{"formula": "ZrBr2Cl2", "sg": "P2/c", "xc": "HSE06", "computed bandgap [eV]": 4.06}
{"formula": "CsRbAuCl", "sg": "R3m", "xc": "HSE06", "computed bandgap [eV]": 3.32}
{"formula": "Li4GeV2SiO10", "sg": "P-4m2", "xc": "HSE06", "computed bandgap [eV]": 3.83}
{"formula": "Rb2SiSe3", "sg": "C2/m", "xc": "HSE06", "computed bandgap [eV]": 2.93}
{"formula": "Rh8Pt2Al", "sg": "C2/m", "xc": "r2SCAN", "computed bandgap [eV]": 0.00}
{"formula": "ScNi6As4", "sg": "P-6m2", "xc": "r2SCAN", "computed bandgap [eV]": 0.00}
{"formula": "AgHg3F7", "sg": "C2/m", "xc": "HSE06", "computed bandgap [eV]": 1.70}
{"formula": "delafossite CuScO2", "sg": "R-3m", "xc": "HSE06", "computed bandgap [eV]": 3.60, "experimental value": "optical gap = 3.88 eV (3-layer polytype, powder, UV-vis absorption spectra)"}
{"formula": "NaCaB5O9", "sg": "P2_1/c", "xc": "r2SCAN", "computed bandgap [eV]": 6.08}
{"formula": "Ce2UPu3P6", "sg": "C2/m", "xc": "HSE06", "computed bandgap [eV]": 0.00}
{"formula": "K3NaZr2O6", "sg": "C2/m", "xc": "HSE06", "computed bandgap [eV]": 5.89}
{"formula": "Mn4P6N12S", "sg": "I-43m", "xc": "HSE06", "computed bandgap [eV]": 5.04}
{"formula": "C8H18N2O12Se2V2", "sg": "P-1", "xc": "HSE06", "computed bandgap [eV]": 3.93}
{"formula": "C8H16CoO12", "sg": "P-1", "xc": "HSE06", "computed bandgap [eV]": 2.87}
{"formula": "Ni2IrSb", "sg": "P4/mmm", "xc": "HSE06", "computed bandgap [eV]": 0.00}
{"formula": "LiEuAs", "sg": "Pnma", "xc": "HSE06", "computed bandgap [eV]": 0.51}
{"formula": "C12H8MnN8", "sg": "P21", "xc": "HSE06", "computed bandgap [eV]": 3.23}
{"formula": "Li3CoO3", "sg": "P-1", "xc": "HSE06", "computed bandgap [eV]": 3.34}
{"formula": "Ag2CuPt2O6", "sg": "C2/m", "xc": "r²SCAN+U", "computed bandgap [eV]": 1.27}
{"formula": "Sr3CaSb2", "sg": "Ibam", "xc": "HSE06", "computed bandgap [eV]": 0.00}
{"formula": "FrMg4Sb3", "sg": "P4/mmm", "xc": "HSE06", "computed bandgap [eV]": 1.42}
{"formula": "KSbO3", "sg": "Pn-3", "xc": "HSE06", "computed bandgap [eV]": 3.88}
{"formula": "AgBF4", "sg": "Cmcm", "xc": "HSE06", "computed bandgap [eV]": 5.32}
{"formula": "K2Y4Sn2S11", "sg": "P4/ncc", "xc": "HSE06", "computed bandgap [eV]": 2.37}
{"formula": "Sr3CaZn2", "sg": "P4mm", "xc": "r2SCAN", "computed bandgap [eV]": 0.00}
{"formula": "TlSeS2", "sg": "P1", "xc": "HSE06", "computed bandgap [eV]": 1.32}
{"formula": "BaRh2Ga9", "sg": "P6/mmm", "xc": "r2SCAN", "computed bandgap [eV]": 0.00}
{"formula": "Ti2Ni2GeSb", "sg": "I-42d", "xc": "HSE06", "computed bandgap [eV]": 0.00}
{"formula": "Cs3NaMo2S8", "sg": "P-3m1", "xc": "HSE06", "computed bandgap [eV]": 2.45}
{"formula": "RbHBrCl", "sg": "Cm", "xc": "HSE06", "computed bandgap [eV]": 5.89}
{"formula": "AlCrSe3", "sg": "P21/m", "xc": "r²SCAN+rVV10", "computed bandgap [eV]": 1.28}
{"formula": "K2CuMnSe4", "sg": "Fddd", "xc": "HSE06", "computed bandgap [eV]": 0.16}